crystal; space group; system; functional; remark; result; experimental value
Sc3Ge2; P4/mbm, tetragonal; (001) facet; r2SCAN; on the Sc side of (001), with the saddle 0.49 eV below the gas; dissociative adsorption barrier of gas-phase NH3 (r2SCAN) 0.00 eV; -
Cu3TaTe2Se2; Cmm2, orthorhombic; -; HSE06; -; "theoretical direct gap Eg^dir 2.38 eV; theoretical band gap with SOC 1.75 eV"; -
CoOs7; P-6m2, hexagonal; -; r2SCAN; -; mean atomic volume 14 Å³ per atom; -
Rb2AgNbS4; Fddd, orthorhombic; -; r2SCAN; -; "density 3.44 g cm⁻³; signed distance to the hull of all other phases (positive above) -8 meV per atom; cohesive energy per atom 4.03 eV per atom"; -
Ti3CAs; Cmcm, orthorhombic; -; r2SCAN; -; "shear modulus 112 GPa; Young's modulus 277 GPa"; -
spinel CuCo2S4; -; -; r2SCAN; -; magnetization M 0.0 μB/atom; -
CaPdIn2; Cmcm, orthorhombic; (010) facet; r2SCAN; on (010), nearest to Ca and In; "r2SCAN activation energy for dissociation of adsorbed H2 0.45 eV; dissociative adsorption barrier of gas-phase H2 (r2SCAN) 0.371 eV; ETS for H2 dissociation in r2SCAN 0.37 eV"; -
Rb3LaSb2O6; P-3m1, trigonal; -; HSE06; -; theoretical electronic band gap 4.0 eV; -
In4Te3; Pnnm, orthorhombic; neutral Te vacancy (V_Te); r2SCAN+rVV10; -; net moment change per monovacancy (ΔM_vac) 0.00 μ_B; -
CuAu-ordered InGaSb2; P-4m2, tetragonal; -; r2SCAN+rVV10; -; "density 5.64 g cm⁻³; signed distance to the hull of all other phases (positive above) 17 meV per atom; cohesive energy per atom 3.00 eV per atom"; -
Ni2Ga2Ge; P-3m1, trigonal; -; PBEsol; -; "shear modulus 64 GPa; Young's modulus 166 GPa"; -
Mn2Al2As; C2/m; -; r2SCAN; -; "max. atomic moment 3.06 μ_B; Js 0.00 T; abs(P(EF)) 0.00 %; energy gain of the FM state over the most stable alternative spin configuration -88 meV per magnetic atom"; -
LaYAu3; P4/nmm, tetragonal; -; r2SCAN; -; magnetization M 0.0 μB/atom; -
Mg7CdAl8O8N8; P1; -; HSE06; -; mean atomic volume 11 Å³ per atom; -
Ir3Si2; P-3m1, trigonal; P interstitial (P_i); r2SCAN; with one Si atom pushed out of its site, with the framework broken; binding energy for single-P insertion -1.55 eV; -
ScSbS3; R-3m, rhombohedral; -; r2SCAN+D4; -; "shear modulus 19 GPa; Young's modulus 49 GPa"; -
Ca7Ti8SnO24; I-4m2, tetragonal; (110) facet; r2SCAN; -; specific surface energy 1.1 J m-2; -
GdNi4In; F-43m; (110) surface; r2SCAN; -; specific surface energy 1.7 J m-2; -
CuAu3; Pm-3m; (110) surface; r2SCAN; -; WF 4.9 eV; -
Ca48SnGe7O64; Fm-3m; -; r2SCAN; -; heat of formation -3.0 eV per atom; -
high-temperature BaGeO3; -; -; HSE06; -; "theoretical direct gap Eg^dir 5.50 eV; theoretical band gap with SOC 5.44 eV"; -
SrCu7O12; Im-3, cubic; -; r2SCAN; -; magnetization M 0.0 μB/atom; -
Mn3WO6; R-3, rhombohedral; (01-12) facet; r2SCAN; -; specific surface energy 0.9 J m-2; -
Co5Al6; Immm, orthorhombic; (001) facet; r2SCAN; -; WF 4.6 eV; -
BaAu2GeSe4; I222; -; r2SCAN+rVV10; -; "shear modulus 10 GPa; Young's modulus 28 GPa"; -
Ba3OsN3; P63/m, hexagonal; -; r2SCAN+rVV10; -; "max. atomic moment 0.50 μ_B; Js 0.00 T; energy gain of the FM state over the most stable alternative spin configuration -55 meV per magnetic atom"; -
ZrTi6Sn4; P63/mmc, hexagonal; -; r2SCAN+rVV10; -; "max. atomic moment 0.68 μ_B; Js 0.04 T; abs(P(EF)) 2 %; energy gain of the FM state over the most stable alternative spin configuration -9 meV per magnetic atom"; -
NaSr3TaO6; R-3c, rhombohedral; -; r2SCAN+U ΔSCF; -; Stokes shift of Ce(III) luminescence 0.35 eV; -
CsScS2; R-3m; P on S's site; r2SCAN+rVV10, against HSE06's band edges; -; "distance of the deepest charge transition level from the closer band edge 1.07 eV; donor level below the CBM 1.51 eV; dopant acceptor level above the VBM 1.07 eV"; -
BaBi2O6; P-31m, trigonal; -; HSE06; -; theoretical electronic band gap 3.0 eV; band gap = 2.6 eV (powder, 295 K, diffuse reflectance)
TlAgS; Pnma, orthorhombic; -; r2SCAN; -; heat of formation -0.3 eV per atom; formation enthalpy = -72.91 kJ/mol, or -0.2519 eV/atom (298 K, EMF)
Tl2Cu2SnTe4; Fmm2, orthorhombic; -; r2SCAN; -; B0 29 GPa; -